Calculations on zircon-type BiVO₄ (+1.6% biaxial strain in the (001) plane) with DFT-PBEsol yield a minimum optical phonon frequency ω_min at the Γ point (imaginary modes negative) of 69.46 cm^-1, a mean electronic dielectric constant ε_∞ of 5.657, a directionally averaged long-wavelength refractive index of 2.378 and a double refraction (n_e − n_o) of 0.373. In the lab, unstrained BiVO4 (phase not stated) shows a refractive index of 2.45 (at 670 nm, mean index).
Calculations on CaAl₂S₄ [I422, tetragonal] with DFT-PBEsol yield a calculated smallest valence-to-conduction band gap at the same k-point of 3.532 eV. Experimentally, CaAl2S4 (Fddd) has an optical gap of 4.83 eV (at 13 K, by optical absorption, on a single crystal).
Calculations on CaB₂Se₄ [Cccm, orthorhombic] with HISS+SOC yield a calculated energy gap of 2.69 eV.
With DFT-r2SCAN, we obtain for Cu₄TiSe₄ [I4̄2m, tetragonal] (on the lattice of Cu4TiS4) a mean nearest-neighbour distance of 2.307 Å and an average nearest-neighbor distance at the 5-coordinate Se site of 2.334 Å.
With DFT-HSE06, we obtain for HfPtAuCu [I4̄m2, tetragonal] a calculated energy gap of 0.00 eV.
Calculations on SrMg₂In₂ [I4/mmm, tetragonal] with DFT-PBEsol yield a lattice constant a of 4.691 Å, a c-axis lattice parameter of 12.58 Å, a ρ_calc of 4.388 g/cm^3 and a mean nearest-neighbour distance of 3.023 Å.
Calculations on HfZrSn₂O₈ [Immm, orthorhombic] with MACE-MPA-0 (machine-learned potential) yield a B_0 of 186 GPa.
Calculations on Pb₅S₄Te [R3̄m, rhombohedral] with DFT-HSE06 yield a formation enthalpy of -0.54 eV per atom.